Calculated properties

crystal	symmetry	functional	remark	result	experiment
NaCl-type lanthanum monoselenide	-	DFT (PBE)	-	density of states within about 0.2 eV of the Fermi level 0.643 states/eV per atom; mean Fermi velocity 6.408 10⁵ m/s; shear modulus (Hill average) 32.21 GPa; Young's modulus (Hill average) 83.70 GPa; elastic constant C11 170.0 GPa; elastic constant C12 19.24 GPa	-
alpha-gallium mononitride	-	PET-OMAD-S (machine-learned potential)	-	shear modulus (Hill average) 102.5 GPa; Young's modulus (Hill average) 258.9 GPa; elastic constant C11 333.5 GPa; elastic constant C12 130.2 GPa; elastic constant C13 86.30 GPa; elastic constant C33 366.8 GPa	shear modulus 118 GPa, Young's modulus 294 GPa, C11 373 GPa (wurtzite, 300 K), C12 145 GPa (wurtzite), C13 106 GPa (wurtzite), C33 398 GPa (single crystal, 300 K)
trigonal Li5 Na1 Sb2	P3m1	revPBE	doubtful: it includes the strain energy of another functional's geometry	energy of mixing from Na3Sb and Li3Sb in the P63/mmc structure 16.79 meV/atom	-
hexagonal C2 Cr1	P6_222	DFT (PBEsol)	-	density 6.041 g/cm³; mean distance to the nearest neighbour 1.978 Å; lattice constant a 3.791 Å; lattice constant c 5.038 Å; mean distance from the C site to its 10 nearest neighbours 2.112 Å	-